With LDA, we obtain for ordered In0.5Ga0.5S in #187 (remark: doubtful: it includes the strain energy of another functional's geometry) a heat of formation of -0.7 eV atom⁻¹.
With PBE, we obtain for trigonal Li2ZrF6 (remark: doubtful) an electron effective mass m* of 5.03 mₑ.
With PBE, we obtain for Ba2SnTiO6 in #123 (+0.5% (110) biaxial strain) a length of lattice vector a of 4.124 Å, a c of 8.238 Å, a crystallographic density Dx of 6.368 g/cm³, an avg. NN distance rNN of 2.198 Å, a shortest O nearest-neighbour distance of 1.977 Å and a maximum first-shell O–neighbour separation r_max of 2.142 Å.
Calculations on Ge3C in #156 (-1.2% (10-10) biaxial strain) with PET-OMAD-S (machine-learned potential) yield an atomic volume of 17 Å³/atom.
With Buckingham (force field), we obtain for brookite (TiO2) (uniaxial [010] strain of -0.5%) an atomic volume of 11 Å³/atom. Measurements on unstrained TiO2 (Pbca) find a volume of 10.72 Å³/atom (diffraction).
With PBE, we obtain for InBP2 in #160 (under biaxial strain of +2.4% in the (0001) plane, other dimensions fixed) (remark: doubtful: the gap is so narrow that the bands may be crossed or inverted) a calculated energy band gap of 0.1 eV.
With SevenNet-l3i5+D3(BJ) (machine-learned potential), we obtain for ordered Sr0.5Ca0.5SnO3 in #123 an atomic volume of 13 Å³/atom.
With PBE, we obtain for a sheet of V2SSe3 (remark: doubtful) an E_vac − EF of 5.4 eV.
Calculations on SrTiO2 in R3m with MACE-MPA-0 (machine-learned potential) yield an atomic volume of 17 Å³/atom.
With r²SCAN, we obtain for SnSi2C3 in #44 a calculated minimum direct band gap of 1.485 eV.
With HSE06, we obtain for Pb2MgS2Se in #156 (constrained to the Pb2CdS2Se lattice) a calculated minimum direct band gap of 1.202 eV.
Calculations on Pt3PdSi4 in #6 (+2.4% (100) biaxial strain) with r2SCAN+rVV10 yield a N(E) within ~0.2 eV of EF of 0.239 states/eV per atom.
Calculations on wurtzite CdSe in P63mc (-2% uniaxial strain along [0001]) with PBE yield a lowest q = 0 optical phonon frequency ν_opt (minus sign if imaginary) of 35.35 1/cm.
With PBE, we obtain for Sn3MoSe4Te4 in #156 a N(E) within ~0.4 eV of EF of 0.484 states/eV per atom.
Calculations on anatase-type SnO2 with PBEsol (remark: doubtful: the pseudopotential, basis or grid may have caused an error; without LO-TO splitting) yield an ω_max(Γ) of 706 1/cm. Experimentally, SnO2 (rutile, P42/mnm) has a highest zone-centre phonon of 782 cm⁻¹ (single crystal, B2g).
Calculations on HfVTiN3 in #156 with SCAN (remark: doubtful: it includes the strain energy of another functional's geometry) yield a heat of formation of -1.7 eV atom⁻¹.